DFT results

Compound  Space group  Case  Theory  Remark  Result  observed
Ba3Ag2O5  Immm  -  r2SCAN  -  volume 17.6 Å^3/atom  -
Ca8Sb5O2I  I422  -  r2SCAN  -  shear modulus μ 23 GPa; elastic modulus 56 GPa  -
Bi3Pd3O11  Pn-3  -  r2SCAN  the magnetic order is undecided  magnetic moment 0.05 μ_B/atom  -
Sr10Sb2Te7  R-3m  -  r2SCAN+rVV10  -  K_0 33 GPa  -
TlAl7W12O48  P1  -  HSE06  -  calculated lowest direct bandgap 4.84 eV; calculated band gap in the presence of spin-orbit coupling 4.85 eV  -
Lu3Ga2Al3O12  Ia-3d  -  r2SCAN  -  magnetic moment 0.00 μ_B/atom  -
SrPdSi  P213  -  r2SCAN  -  density ρ 5.30 g/cm3; cohesive energy (E_coh) 4.33 eV per atom; DOS at E_F 0.198 per eV per atom  -
Ga4Al5Sb9  P3m1  interstitial H  r2SCAN+rVV10, against HSE06's band edges  -  depth of the defect's deepest level from the nearer band edge 0.33 eV; defect donor level below the conduction band edge 0.80 eV; defect acceptor level above the valence band edge 0.33 eV; defect formation energy of interstitial hydrogen in the +1 charge state for E_F at the top of the valence band 1.53 eV  -
Cs12Ag5BiCuV5Te24  P1  -  r2SCAN+rVV10  -  formation energy from the elements -0.72 eV per atom  -
Mg7Sc14Zr2Te28Se4  Cmm2  -  r2SCAN+rVV10  -  density ρ 4.80 g/cm3; E_hull (compound itself excluded from the hull) 35 meV/atom; cohesive energy (E_coh) 4.30 eV per atom  -
InGaN2  Pmc21  -  HSE06  -  calculated bandgap 1.63 eV  In0.5Ga0.5N (alloy, wurtzite, P63mc): band gap 1.75 eV (film, 295 K, optical absorption)
TiV2O7  C2/c  (010) surface  r2SCAN  -  surface formation energy 0.33 J/m²  -
Au4Ge5P3  P1  -  r2SCAN  -  magnetic moment 0.00 μ_B/atom  -
MgNi2O3(O2)  Cmcm  -  r2SCAN  -  crystal elongation from the Wulff construction 1.35; Wulff shape flatness 1.47; Wulff area ratio A_{hkl}/A_total for the dominant form 37 %; Wulff-shape surface energy Σγ_hkl A_hkl/ΣA_hkl 0.57 J/m²; formation energy ΔE_f for a 5 nm crystallite -1.145 eV per atom  -
Al2VO4  P4122  neutral V vacancy  r2SCAN+U  -  total magnetic moment change ΔM upon vacancy formation 1 μ_B  -
Rb2BrClF8  Immm  -  r2SCAN  -  magnetic moment 0.00 μ_B/atom  -
HfMo  Pm-3m  (210) surface  r2SCAN  -  surface formation energy 2.19 J/m²  -
Ni6Pd5Ge6  I4/mmm  (101) surface  learned potential, on a structure that it relaxed and DFT didn't  -  E_ads of CO (MLIP energy and geometry, no DFT relaxation) -1.38 eV  -
LuScSb2  P-3m1  -  r2SCAN+rVV10  -  formation energy from the elements -1.15 eV per atom  -
La3CSb  P63/mmc  -  r2SCAN  -  volume 27.6 Å^3/atom  -
TiHgInB  P-3m1  -  r2SCAN  -  density ρ 8.81 g/cm3; E_hull (compound itself excluded from the hull) 88 meV/atom; cohesive energy (E_coh) 3.85 eV per atom; DOS at E_F 0.17 per eV per atom  -
Bi3SbTe6  R-3m  -  r2SCAN+D4  -  formation energy from the elements -0.24 eV per atom  -
cubic SrF2  Fm-3m  -  a hybrid's calculation of manganese's light (HSE06 ΔSCF on r2SCAN+U's structure, scaled to measurement)  -  Mn²⁺ emission energy 2.43 eV  -
Na3Ba2Th3F18  Im-3m  (211) surface  r2SCAN+rVV10  -  surface formation energy 0.79 J/m²  -